First-principles data

compound, space group, system, functional, remark, result, experiment
Ca2AgSb, Fm-3m, -, LDA, -, formation energy from the elements -0.7 eV per atom, -
Co₂P₂SeS, P2₁, -, WC, -, calculated electronic band gap 1.0 eV, -
Ni₃SnN, Pm3̄m, -1.5% (111) biaxial strain, HISS, -, lowest zone-center optical phonon frequency (negative if imaginary) 81.07 cm-1, -
rhombohedral LaCrO₃, -, -, PBEsol, not the ground state, lattice parameter along the a axis 5.512 Å; c lattice constant 13.11 Å; calculated density 6.901 g/cc; mean nearest-neighbor separation 2.050 Å, "a = 5.53, c = 13.354 Å (diffraction); LaCrO3 (Pnma): density = 6.65 g/cm³ (theoretical full density)"
SnGeSSe, R3m, at p = 1.5 GPa, PBEsol, -, mean atomic volume 22 Å³/atom, -
BeZn3S4, Amm2, -, HSE06+BSE, -, refractive index at 589 nm including excitonic effects 2.558, -
Zr₃NiAuCuAl₃, P6̄, -, AM05, -, DOS within ~0.2 eV of EF 0.488 states/eV per atom, -
InGa₅P₃Sb₃, P3m1, -, PET-MAD-S 1.6+D3(BJ) (machine-learned potential), -, lowest zone-center optical phonon frequency (negative if imaginary) 27.42 cm-1, -
AlB2-type ZrB₂, -, -2.4% uniaxial deformation along [11̄00], LDA, -, calculated electronic band gap 0.0 eV, -
LuZr₃, Pmm2, -, LDA (VWN), -, calculated electronic band gap 0.0 eV, -
MgYAu₂Cd₂, P3̄m1, "biaxially strained by +1.5% in the (0001) plane, cell otherwise fixed", PBEsol, without LO-TO splitting, highest phonon wavenumber at q = 0 (without LO–TO splitting) 234 cm-1, -
In2NSb, P3m1, on the lattice of In2NAs, PET-OMat-S (machine-learned potential), without LO-TO splitting, highest phonon wavenumber at q = 0 (without LO–TO splitting) 512 cm-1, -